First-principles data

- cubic potassium hexafluorosilicate: HSE06 theoretical least direct gap 9.93 eV; vs experiment: optical gap 9.6 eV (powder, 7.3 K, exciton peak in synchrotron VUV luminescence excitation spectrum)
- terbium dialuminide (space group P6/mmm, no. 191): r2SCAN volume 21.0 Å³/atom
- Mg2RhTaO6 (space group R3, no. 146): DD-r²SCANH with spin-orbit coupling theoretical band gap 4.78 eV
- neodymium oxyselenide (space group P-3m1, no. 164): r2SCAN formation energy -3.30 eV/atom
- Ti4N5 (space group I4/m): r2SCAN formation energy -1.73 eV/atom
- ordered W0.25Mo1.75N3 (space group P1, no. 1): r2SCAN net magnetic moment 0.00 μB/atom
- BaAg2 (space group Imma, no. 74): PBEsol formation energy -0.25 eV/atom
- Sr2HfZrSb2 (space group P-4m2, no. 115): r²SCAN+rVV10 net magnetic moment 0.00 μB/atom
- HfNF (space group P21/c, no. 14): PBEsol volume 12.3 Å³/atom
- Al2H3F3 (space group R32): HSE06 theoretical least direct gap 5.58 eV
- HfVGe (space group I4/mmm, no. 139): r²SCAN+rVV10 formation energy -0.70 eV/atom
- MoO(PO4) (space group P4/n, no. 85): r2SCAN density 4.18 g/cm³, energy above competing phases 12 meV/atom, cohesive energy 5.55 eV/atom; vs experiment: density 4.19 g/cm³ (single crystal, X-ray density, X-ray diffraction)
- ThPd2Ge2 (space group I4/mmm): r2SCAN density 10.35 g/cm³, energy above competing phases -49 meV/atom, cohesive energy 5.22 eV/atom, states at Fermi level 0.42 per eV per atom
- HoNiC (space group P42/mmc, no. 131): r2SCAN formation energy -0.50 eV/atom
- NbPt (space group Cmcm, no. 63), (010) face: PBE (remark: perhaps lowered by a distortion) surface energy 1.86 J/m2
- Cs2PdCl2F2 (space group Cmmm): r²SCAN+rVV10 formation energy -2.05 eV/atom
- Th2Rh2Pb (space group P4/mbm), (201) surface: RPBE adsorption energy of N by RPBE -0.92 eV
- cuprous aluminum tetrachloride (space group I-4, no. 82), (100) face: HSE06, with the vacuum from r²SCAN+rVV10 ionisation energy by HSE06 7.46 eV, electron affinity by HSE06 2.76 eV
- La2CeO5 (space group R-3m, no. 166): r2SCAN formation energy -3.69 eV/atom
- 3C-SiC voltage-blocking layer 10 µm thick with a dopant concentration of 2·10¹⁵ cm⁻³: PBEsol energy above the binaries 0.0 meV per atom
- Ba2ErCu3 (space group P3m1, no. 156): PBEsol (remark: 4f moments left out) net magnetic moment 0.00 μB/atom
- YPdCu4 (space group P-6m2): r2SCAN density 8.20 g/cm³, energy above competing phases 30 meV/atom, cohesive energy 4.29 eV/atom, states at Fermi level 0.54 per eV per atom
- C: diamond with 1 Si added and 2 C removed, structure 154912: PBEsol energy from the start -4.62 eV
- CsPtSi (space group P4/nmm, no. 129): PBE volume 37.8 Å³/atom